Simulation summary

[PW91] MgZnO2 (P4/mmm): calculated lowest direct band-gap energy E_dir = 2.941 eV [lab value: MgZnO2 (alloy, P63mc): band gap 4.5 eV (film)]
[GW (G₀W₀@PBE)] indium(II) telluride (P63/mmc) (remark: doubtful: the step to a band edge, which was taken from another method's bands, may not hold here): calculated lowest direct band-gap energy E_dir = 0.850 eV [lab value: InTe (P63/mmc): band gap 1.8 eV (film, 2 layers, scanning tunnelling spectroscopy)]